{"compound": "Sn4B2TeSe", "space_group": "P-6m2, No. 187", "method": "PET-MAD-S 1.6 (machine-learned potential)", "remark": "without LO-TO splitting", "top zone-centre optical mode [1/cm]": 334}
{"compound": "Mg6S5Se", "space_group": "R3m, No. 160", "method": "PET-OMAD-S (machine-learned potential)", "remark": "without LO-TO splitting", "top zone-centre optical mode [1/cm]": 394}
{"compound": "Ga6N4PAs", "space_group": "P3m1", "method": "PBEsol", "remark": "without LO-TO splitting", "top zone-centre optical mode [1/cm]": 635}
{"compound": "HfV2C", "space_group": "Cmcm", "method": "MACE-MPA-0 (machine-learned potential)", "remark": "without LO-TO splitting", "top zone-centre optical mode [1/cm]": 407}
{"compound": "Sr2CoAl", "space_group": "R3m, No. 160", "method": "PET-OMat-S (machine-learned potential)", "remark": "without LO-TO splitting", "top zone-centre optical mode [1/cm]": 293}
{"compound": "Sc2CoIn8", "space_group": "P4/mmm, No. 123", "method": "MACE-MPA-0 (machine-learned potential)", "remark": "without LO-TO splitting", "top zone-centre optical mode [1/cm]": 189}
{"compound": "LuNiSi", "space_group": "I4_1md, No. 109", "method": "r²SCAN", "remark": "without LO-TO splitting", "top zone-centre optical mode [1/cm]": 404}
{"compound": "InAl5P2As4", "space_group": "P3m1, No. 156", "method": "PET-OMAD-S (machine-learned potential)", "remark": "without LO-TO splitting", "top zone-centre optical mode [1/cm]": 440}
{"compound": "GdNi4Ga2Al", "space_group": "R-3m", "method": "PBEsol", "remark": "without LO-TO splitting", "top zone-centre optical mode [1/cm]": 396}
{"compound": "Co2Cu4Al", "space_group": "C2/m, No. 12", "method": "PET-OMat-S (machine-learned potential)", "remark": "without LO-TO splitting", "top zone-centre optical mode [1/cm]": 324}
{"compound": "UReB3", "space_group": "P63/mmc", "system": "+2.4% biaxial strain in the (0001) plane", "method": "SevenNet-l3i5 (machine-learned potential)", "remark": "without LO-TO splitting", "top zone-centre optical mode [1/cm]": 809}
{"compound": "Cs2HI", "space_group": "P4/mbm, No. 127", "method": "PBEsol", "remark": "without LO-TO splitting", "top zone-centre optical mode [1/cm]": 612}
{"compound": "ScNiCuAl", "space_group": "P-3m1, No. 164", "method": "PBEsol", "remark": "without LO-TO splitting", "top zone-centre optical mode [1/cm]": 340}
{"compound": "Pb3HgTe4", "space_group": "P4/mmm, No. 123", "method": "PBEsol", "remark": "without LO-TO splitting", "top zone-centre optical mode [1/cm]": 113}
{"compound": "Al4W5", "space_group": "I4/mmm, No. 139", "method": "MACE-MPA-0 (machine-learned potential)", "remark": "without LO-TO splitting", "top zone-centre optical mode [1/cm]": 292}
{"compound": "C40H60N2O6", "space_group": "P-1, No. 2", "method": "rVV10", "remark": "without LO-TO splitting", "top zone-centre optical mode [1/cm]": 3151}
{"compound": "SbTeO", "space_group": "I4/mmm", "method": "MACE-MPA-0 (machine-learned potential)", "remark": "doubtful: it relaxed to a cell whose proportions differ from the given one's by over 8%; without LO-TO splitting", "top zone-centre optical mode [1/cm]": 342}
{"compound": "RuPd3Pt2Si3", "space_group": "Amm2, No. 38", "method": "PET-OMat-S (machine-learned potential)", "remark": "without LO-TO splitting", "top zone-centre optical mode [1/cm]": 376}
{"compound": "WMoIr2Ni4", "space_group": "Amm2, No. 38", "method": "r²SCAN", "remark": "without LO-TO splitting", "top zone-centre optical mode [1/cm]": 253}
{"compound": "Cu2TeSe6", "space_group": "P-31m", "method": "r²SCAN", "remark": "without LO-TO splitting", "top zone-centre optical mode [1/cm]": 182}
{"compound": "Fe5Ru4Si3", "space_group": "Imm2", "method": "SevenNet-0 (machine-learned potential)", "remark": "without LO-TO splitting", "top zone-centre optical mode [1/cm]": 355}
{"compound": "InB3AsSb3", "space_group": "Amm2, No. 38", "method": "MACE-MPA-0 (machine-learned potential)", "remark": "without LO-TO splitting", "top zone-centre optical mode [1/cm]": 422}
{"compound": "NbMoCo", "space_group": "P3m1, No. 156", "method": "MACE-MPA-0 (machine-learned potential)", "remark": "without LO-TO splitting", "top zone-centre optical mode [1/cm]": 207}
{"compound": "LaCu4Sn2", "space_group": "I4/mcm, No. 140", "method": "r²SCAN", "remark": "without LO-TO splitting", "top zone-centre optical mode [1/cm]": 225}
{"compound": "Cs2CdSe2", "space_group": "Ibam, No. 72", "method": "SevenNet-0+D3(BJ) (machine-learned potential)", "remark": "without LO-TO splitting", "top zone-centre optical mode [1/cm]": 151}
{"compound": "LaHI2", "space_group": "R3m, No. 160", "method": "r2SCAN+D3(BJ)", "remark": "without LO-TO splitting", "top zone-centre optical mode [1/cm]": 872}
{"compound": "dicesium uranyl tetrachloride", "space_group": "C2/m, No. 12", "system": "+2.25% biaxial strain in the (001) plane, other dimensions held", "method": "r2SCAN+D4", "remark": "without LO-TO splitting", "top zone-centre optical mode [1/cm]": 911, "experimental value": "unstrained Cs2UO2Cl4 (C2/m): highest zone-centre phonon = 922 cm⁻¹ (infrared spectroscopy)"}
{"compound": "H2GaCl5", "space_group": "P1, No. 1", "method": "SevenNet-l3i5+D3(BJ) (machine-learned potential)", "remark": "without LO-TO splitting", "top zone-centre optical mode [1/cm]": 2691}
{"compound": "Cd4GeSTe4", "space_group": "I4mm, No. 107", "method": "SevenNet-0 (machine-learned potential)", "remark": "without LO-TO splitting", "top zone-centre optical mode [1/cm]": 282}
{"compound": "ordered CoS0.5Se0.5", "space_group": "I-42d, No. 122", "method": "AM05", "remark": "without LO-TO splitting", "top zone-centre optical mode [1/cm]": 472}
{"compound": "Ca2ScBiO6", "space_group": "Fm-3m", "method": "MACE-MPA-0 (machine-learned potential)", "remark": "without LO-TO splitting", "top zone-centre optical mode [1/cm]": 788}
{"compound": "Au4Cu3", "space_group": "I4/mmm, No. 139", "method": "PET-MAD-S 1.6 (machine-learned potential)", "remark": "doubtful: it relaxed to a cell whose proportions differ from the given one's by over 8%; without LO-TO splitting", "top zone-centre optical mode [1/cm]": 211}